According to DFT-PBEsol, TiSnS4 (P3m1) has a theoretical smallest direct gap of 0.536 eV.

At the DFT-r2SCAN level, BaSrZr2O6 (#38) (ε_biax = +3% in the (001) plane) shows a theoretical smallest direct gap of 3.732 eV.

At the mBJ level, Cs2Se (caesium selenide) (#194) shows a theoretical smallest direct gap of 3.027 eV.

According to GW (G0W0@PBE), Ge4SSeTe2 (#6) has a theoretical smallest direct gap of 0.751 eV.

According to DFT-HSE06, CaSnCl4 (#129) has a theoretical smallest direct gap of 4.114 eV.

According to WC, RbTlBr4 (#14) has a theoretical smallest direct gap of 1.099 eV.

At the DFT-PBEsol level, a 2D slab of MoS2 (molybdenum disulphide) shows a theoretical smallest direct gap of 1.794 eV.

According to GW (G0W0@PBE), β-GaSe (P63/mmc) (at 1.5 GPa) has a theoretical smallest direct gap of 1.834 eV. Experimentally, GaSe (P63/mmc) at ambient pressure has a smallest direct gap of 1.97 eV (powder, diffuse reflectance).

At the DFT-PBEsol level, Hf3SnO8 (#12) (with the lattice vectors of Ge3SnO8) (remark: doubtful: a control may not isolate what it is meant to, or may not be quite as described) shows a theoretical smallest direct gap of 3.772 eV.

At the MS2 level, AlB2N3 (#8) (ε_biax = +2.4% in the (001) plane) shows a theoretical smallest direct gap of 3.597 eV.

According to HSE06@PBE, In2Ga2AlAs5 (#8) (+1.5% strain applied along the [001] axis) has a theoretical smallest direct gap of 0.808 eV.

According to AM05, Cd2SnGeO6 (R3) has a theoretical smallest direct gap of 0.556 eV.

At the DFT-HSE06 level, BaZr2O5 (#12) shows a theoretical smallest direct gap of 4.979 eV.

At the HSE06@PBE level, α-gallium orthoarsenate (#152) (ε_biax = -1% in the (0001) plane) shows a theoretical smallest direct gap of 5.005 eV.

According to HSE06@PBE, Cd4Zn2S3Se3 (#156) (strained +3% in shear between [11-20] and [0001]) has a theoretical smallest direct gap of 1.610 eV.

According to mBJ, K2LiSb (#63) has a theoretical smallest direct gap of 1.970 eV.